## GaSe, sheet, two layers, parallel, Se over a deeper Se
r²SCAN+D4 results
IP: 5.61 eV

## MgZnC3 (P2/m), 1 + 1 superlattice
PBEsol results
ΔE<sub>f</sub>: 0.42 eV per atom

## monoclinic AgBiSe<sub>3</sub>Sr (P2<sub>1</sub>/m)
HSE06 results
calculated band gap E<sub>g</sub>: 1.56 eV

## hexagonal C<sub>2</sub>GaInV<sub>4</sub> (P-6m2), SL with (m, n) = (1, 1)
PBEsol+SOC results
density of states within about 0.4 eV of the Fermi energy: 0.625 states/eV per atom

## HfTiO (P2/c), 2 + 2 superlattice
SevenNet-0 (machine-learned potential) results
V/N: 13.6 A^3/atom

## TaNb (R-3m)
HSE06 results
V/N: 18.4 A^3/atom

## orthorhombic Co<sub>2</sub>MgNi<sub>2</sub>Zr (Imm2), SL with (m, n) = (1, 1)
PET-OMat-S (machine-learned potential) results
θ<sub>D</sub> from elastic constants: 435.8 K

## Ta4W2TiAl (P4/mmm), 1 + 1 superlattice
HSE06 results
ΔE<sub>f</sub>: -0.09 eV per atom

## tetragonal CoCu<sub>2</sub>La<sub>2</sub>NiSi<sub>4</sub> (P4mm), SL with (m, n) = (1, 1)
r²SCAN results
calculated band gap E<sub>g</sub>: 0.00 eV

## tetragonal ordered Cr<sub>4</sub>In<sub>0.5</sub>Ga<sub>0.5</sub> (P4/n), SL with (m, n) = (2, 2)
PBEsol results
calculated band gap E<sub>g</sub>: 0.00 eV

## zinc-blende mercury sulfide
Stillinger-Weber (force field) results
V/N: 25.1 A^3/atom
lab value: volume = 25.05 Å³/atom (diffraction)

## orthorhombic B<sub>2</sub>Rh<sub>2</sub>Sr (Fddd)
PBEsol results
density of states within about 0.4 eV of the Fermi energy: 0.242 states/eV per atom

## tetragonal MoV<sub>4</sub> (I4/m)
PBEsol results
V/N: 13.5 A^3/atom

## monoclinic ClO<sub>2</sub>SbSr (P2<sub>1</sub>/m)
MACE-MPA-0 (machine-learned potential) results
bulk modulus: 33 GPa

## MoWAg2CuAl3 (P4mm), 1 + 1 superlattice
r²SCAN results
remark: doubtful: the average over energy may be far from the value at the Fermi level itself, and can even change the other way
density of states within about 0.4 eV of the Fermi energy: 0.554 states/eV per atom

## tetragonal F<sub>2</sub>OTa (P4/mmm)
PBEsol results
density of states within about 0.4 eV of the Fermi energy: 0.433 states/eV per atom

## Nb2SiB (P63/mmc)
PBEsol+DMFT results
largest paramagnetic-state d-shell local moment at long times: 0.057 μB
max. d-shell μ<sub>inst</sub>: 1.689 μB
quasi-particle mass in units of the bare band mass: 1.071

## rhombohedral LiNaO<sub>6</sub>Ta<sub>2</sub> (R3), SL with (m, n) = (2, 2)
HSE06 results
ΔE<sub>f</sub>: -2.75 eV per atom

## trigonal vanadium ditelluride (VTe<sub>2</sub>) (P-3m1)
rVV10 results
magnetic moment per atom: 0.39 Bohr magnetons per atom

## tetragonal CoGeIr (P4/nmm)
PBEsol+DMFT results
largest paramagnetic-state d-shell local moment at long times: 0.520 μB
max. d-shell μ<sub>inst</sub>: 1.496 μB
quasi-particle mass in units of the bare band mass: 1.545

## nickel dioxide (NiO<sub>2</sub>), freestanding sheet, bilayer, parallel stacking, O above subsurface O
LDA results
binding energy per unit area between the two layers: 0.170 J m-2

## monoclinic Ca<sub>2</sub>MoO<sub>8</sub>W (P2/c), SL with (m, n) = (2, 2)
HSE06 results
V/N: 13.2 A^3/atom

## chalcopyrite ZnSiAs2 (I-42d)
PET-OMAD-S+D3(BJ) (machine-learned potential) results
V/N: 20.7 A^3/atom

## trigonal BaNi<sub>2</sub>S<sub>6</sub>Sr (P-3m1), SL with (m, n) = (2, 2)
MACE-MPA-0 (machine-learned potential) results
V/N: 20.8 A^3/atom